Calculated properties

At the PBEsol level, Al₃P₂As in Imm2, #44 (+2% [001] uniaxial strain) (remark: without LO-TO splitting) shows a highest optical phonon frequency at Γ of 427 cm-1.

According to MACE-MPA-0 (machine-learned potential), PbZnPAs in P3m1, #156 has an elastic stiffness c44 of 6.45 GPa.

According to PBEsol, NbV₂TiO₈ in Pmmm, #47 has a volume per atom of 10 A^3/atom.

According to PBE, delafossite copper tantalum nitride (ε_biax = -1.6% in the (101̄0) plane) has a volume per atom of 12 A^3/atom. Measurements on unstrained CuTaN2 (R-3m) find a volume of 12.38 Å³/atom (293 K, diffraction).

At the PET-OMAD-S (machine-learned potential) level, ordered Hf₀.₄Zr₀.₆N in R3̄m, #166 (+1% [010] uniaxial strain) shows an energy relative to the unstrained structure of 1.132 meV atom⁻¹ and a σ_uniaxial (tensile > 0) of 3.098 GPa.

According to GFN1-xTB (tight binding), Ti₄CN₃ in C2/m, #12 (remark: without LO-TO splitting) has a highest optical phonon frequency at Γ of 538 cm-1.

According to r²SCAN, Mn3Fe3Sn2 in P-6m2 has a net spin moment of 1.9 μB/atom.

At the PBE+D3 level, ordered MgSn₀.₅Si₀.₅N₂ in I4̄, #82 shows a theoretical energy gap of 2.3 eV.

At the PBE level, Cr₂GaCuSe₆ in R3, #146 (+0.5% [0001] uniaxial strain) shows a DOS within ~0.2 eV of E_F of 0.342 states/eV per atom, a spin polarisation near the Fermi level of 53.36 % and a largest atomic spin magnetic moment of 2.758 Bohr magnetons.

According to PET-OMAD-S (machine-learned potential), A15 Ti₃Sb (-3% strain along the [110] axis, no transverse cell relaxation) has an energy relative to the unstrained structure of 7.994 meV atom⁻¹ and a σ_uniaxial (tensile > 0) of -5.199 GPa.

At the MACE-MPA-0 (machine-learned potential) level, CoRu in P3m1 shows a volume per atom of 13 A^3/atom.

According to PBEsol, MgFeO3 in R-3 (+2% uniaxial strain along [0001], other dimensions held) has a net spin moment of 0.4 μB/atom.

At the SevenNet-l3i5 (machine-learned potential) level, antimony tetroxide (SbO₂) in I4₁/amd, #141 shows a volume per atom of 16 A^3/atom. As measured, SbO2 (Pna21) has a volume of 12.90 Å³/atom (diffraction).

At the PBEsol level, Ni₃Pd₃CoMn in P4̄m2, #115 (ε_biax = +3% in the (100) plane) shows a volume per atom of 13 A^3/atom.

According to PBE+D3(BJ), W3MoSe8 in Imm2 (-3% biaxial strain in the (010) plane) (remark: doubtful) has a conduction-band effective mass of 0.39 m_e.

At the PBE level, B2NP in P3m1 shows a bulk modulus K of 214 GPa.

At the WC level, Ni₄Pt₄CoFe₃ in Pmm2, #25 shows a net spin moment of 1.2 μB/atom.

According to PBE, MnP-type zirconium monotelluride (-0.5% [100] uniaxial strain) has a unit cell dimension a of 7.372 angstrom, a unit cell dimension b of 3.792 angstrom, a lattice parameter c of 7.020 angstrom, a calculated density of 7.406 g cm⁻³, a ⟨d_NN⟩ of 2.877 angstrom and a smallest first-neighbour distance of zirconium of 2.877 angstrom. Measurements on ZrTe (Pnma) find a = 7.391, b = 3.772, c = 6.943 Å (293 K, diffraction, on the paper's own axes).

According to TPSS, AlScBi₂O₆ in P4/mmm, #123 (under an applied pressure of 8 GPa) has a conduction-band effective mass of 0.16 m_e.

According to PBE, scheelite-type potassium perruthenate (ε_biax = +4.5% in the (110) plane) has a net spin moment of 0.2 μB/atom.

At the PBE level, CoTe in P63/mmc (+0.75% biaxial strain in the (0001) plane) shows a lowest zone-center optical phonon frequency (negative if imaginary) of 85.43 cm-1.

According to r2SCAN+SOC, PbPtSeTe in P4/mmm, #123 has an E_f of -0.1 eV/atom.

According to PBEsol, RuWN₂ in P3m1, #156 has a calculated density of 11.66 g cm⁻³, a ⟨d_NN⟩ of 2.004 angstrom, a unit cell dimension a of 2.836 angstrom, a lattice parameter c of 6.398 angstrom and a mean distance d_avg of the 4 nearest atoms from the Ru site of 1.991 angstrom.

According to LDA, Co₇Ge₂Si₂ in P3m1, #156 has a volume per atom of 11 A^3/atom.

According to PW91, monoclinic aluminum niobate has a theoretical energy gap of 3.7 eV.

According to PBE, ordered Al₀.₇₅Ga₀.₂₅Sb in P4̄3m, #215 (ε_biax = +2% in the (001) plane) has a theoretical direct band gap of 0.408 eV.

At the PBE level, AgLiCl₂ in R3̄m, #166 (-3% strain along the [0001] axis, no transverse cell relaxation) shows a conduction-band effective mass of 0.39 m_e.

According to PBEsol, Co₆YCeB₄ in P6/mmm, #191 (+3% equibiaxial strain in (0001), other strain components zero) has a ⟨d_NN⟩ of 2.240 angstrom, a smallest first-neighbour distance of yttrium of 2.947 angstrom and a longest Y bond length in the first coordination shell of 2.990 angstrom.

According to PBE, MoZrS₄ in P6̄m2, #187 (remark: doubtful) has a DOS within ~0.2 eV of E_F of 0.180 states/eV per atom.

According to PBE, ZrGe₃O₈ in C222, #21 (with the lattice vectors of ZrTi₃O₈) has a conduction-band effective mass of 0.36 m_e.

According to rev-vdW-DF2, 2H-tungsten ditelluride (+1.5% [11̄00] uniaxial strain) has a volume per atom of 27 A^3/atom.

At the rSCAN level, a free-standing 2D crystal of VSSe (ε_biax = +1% in plane) shows a theoretical energy gap of 0.0 eV.